Calculated properties

We ran PET-OMat-S+D3(BJ) (machine-learned potential) on wurtzite MgO (P63mc) and found that its volume is 11.9 Å³/atom. In the lab, MgO (Fm-3m) shows a volume of 9.34 Å³/atom (diffraction).